AlYGe in P-62m / sX-LDA / density of states within about 0.2 eV of the Fermi energy 0.306 states/eV per atom
AlB3P2As2 in P3m1 / DFT-LDA / density of states within about 0.2 eV of the Fermi energy 0.181 states/eV per atom
Al6Zn2Co in P-62m / BEEF-vdW / density of states within about 0.2 eV of the Fermi energy 0.413 states/eV per atom
ScNi4Ag in F-43m / DFT (PBEsol) (remark: doubtful) / density of states within about 0.2 eV of the Fermi energy 1.067 states/eV per atom
AlCuNiZr in P-3m1 / HSEsol / density of states within about 0.2 eV of the Fermi energy 0.414 states/eV per atom
ZrGe (zirconium monogermanide) in P63/mmc / DFT (PBEsol) / density of states within about 0.2 eV of the Fermi energy 0.395 states/eV per atom / Fermi velocity averaged over the Fermi surface 4.391 10⁵ m/s / directionally averaged bare plasma frequency 3.224 eV / ħω_p,ab 3.092 eV / ω_p ∥ c 3.472 eV / bulk resistivity × MFP, directional mean 24.45 10⁻¹⁶ Ω m²
WHf2B2 in P4/mbm, using the Ta2WB2 cell parameters / vdW-DF-cx / density of states within about 0.2 eV of the Fermi energy 0.418 states/eV per atom
Pd2B in Pnnm, uniaxial strain ε = +1% along [001] / DFT-LDA / density of states within about 0.2 eV of the Fermi energy 0.279 states/eV per atom
Bi2ZrCa in R-3m, uniaxial strain ε = +1.2% along [1-100] / DFT (PBEsol) / density of states within about 0.2 eV of the Fermi energy 0.277 states/eV per atom / Fermi velocity averaged over the Fermi surface 5.722 10⁵ m/s / E_strain 0.664 meV atom⁻¹ / uniaxial stress σ (positive in tension) 0.605 GPa
ReTiSi in P-62m / BLYP / density of states within about 0.2 eV of the Fermi energy 0.266 states/eV per atom
ZrHf2Se4Te2 in P3m1 / mBEEF / density of states within about 0.2 eV of the Fermi energy 0.147 states/eV per atom
rock-salt tantalum carbide / N12 / density of states within about 0.2 eV of the Fermi energy 0.302 states/eV per atom / Fermi velocity averaged over the Fermi surface 9.730 10⁵ m/s
VWTa4 in P4/mmm / hybrid DFT (HSE06) / density of states within about 0.2 eV of the Fermi energy 0.925 states/eV per atom
LaNi2B2C (lanthanum nickel borocarbide) in I4/mmm, using the LaIr2B2C cell parameters / DFT-LDA / density of states within about 0.2 eV of the Fermi energy 0.454 states/eV per atom
Ga2Ag4La in I4/mmm / WC / density of states within about 0.2 eV of the Fermi energy 0.403 states/eV per atom
AlMo4TiC2 in P-6m2 / DFT (PBEsol) / density of states within about 0.2 eV of the Fermi energy 0.632 states/eV per atom
SrHf2Pt2 in I4/mmm / hybrid DFT (HSE06) / density of states within about 0.2 eV of the Fermi energy 0.475 states/eV per atom
AgAuCaGe2 in I-4m2 / hybrid DFT (HSE06) / density of states within about 0.2 eV of the Fermi energy 0.263 states/eV per atom
Rh3Cu in I4/mmm, using the IrRh3 cell parameters / WC / density of states within about 0.2 eV of the Fermi energy 1.275 states/eV per atom / Fermi velocity averaged over the Fermi surface 2.948 10⁵ m/s
TiSTe in P-6m2 / HSE06+D3(BJ) / density of states within about 0.2 eV of the Fermi energy 0.449 states/eV per atom / largest atomic spin magnetic moment 0.052 Bohr magnetons
Heusler HfPd2Sn in Fm-3m / hybrid DFT (HSE06) / density of states within about 0.2 eV of the Fermi energy 0.298 states/eV per atom / Fermi velocity averaged over the Fermi surface 6.496 10⁵ m/s / Voigt–Reuss–Hill shear modulus 24.22 GPa / Young's modulus (Voigt–Reuss–Hill average) 69.20 GPa / c11 163.0 GPa / c12 161.1 GPa
Zr2Si (dizirconium silicide) in I4/mcm / mBEEF / density of states within about 0.2 eV of the Fermi energy 0.462 states/eV per atom
B19 AuTi, (001) plane strained biaxially by +1.5% / AM05 / density of states within about 0.2 eV of the Fermi energy 1.158 states/eV per atom / Fermi velocity averaged over the Fermi surface 2.782 10⁵ m/s / spin polarisation of the electronic states near the Fermi level 11.39 % / largest atomic spin magnetic moment 0.397 Bohr magnetons / E_strain 5.858 meV atom⁻¹ / mean biaxial stress (tension positive) 3.461 GPa; vs experimental value: unstrained AuTi (orthorhombic Pmma): ordered moment 0.15 μB (for Ti, neutron diffraction)
BSb (boron antimonide) in R-3m / DFT-LDA / density of states within about 0.2 eV of the Fermi energy 0.066 states/eV per atom
Zn2Pt2Ba in I4/mmm, pressure: 2 GPa / hybrid DFT (HSE06) / density of states within about 0.2 eV of the Fermi energy 0.272 states/eV per atom
Lu2BaSe3 in P-3m1 / PBEsol+SOC / density of states within about 0.2 eV of the Fermi energy 0.417 states/eV per atom
SnInY6C2 in Fm-3m / WC / density of states within about 0.2 eV of the Fermi energy 0.307 states/eV per atom
AlAu2Hf in Fm-3m / PBEsol+SOC / density of states within about 0.2 eV of the Fermi energy 0.308 states/eV per atom / Fermi velocity averaged over the Fermi surface 7.875 10⁵ m/s
Sn5Si2C in Cmm2 / HSEsol / density of states within about 0.2 eV of the Fermi energy 0.309 states/eV per atom
TiNbMoCu in F-43m, +1% biaxial strain in the (001) plane, other dimensions held / HSEsol / density of states within about 0.2 eV of the Fermi energy 0.754 states/eV per atom / Fermi velocity averaged over the Fermi surface 4.168 10⁵ m/s / E_strain 3.861 meV atom⁻¹ / mean biaxial stress (tension positive) 3.926 GPa
L12 Cu3Ag in Pm-3m, using the PdCu3 cell parameters / HSEsol / density of states within about 0.2 eV of the Fermi energy 0.282 states/eV per atom
TaLaSi in P4/nmm / DFT (PBEsol) (remark: doubtful) / density of states within about 0.2 eV of the Fermi energy 0.649 states/eV per atom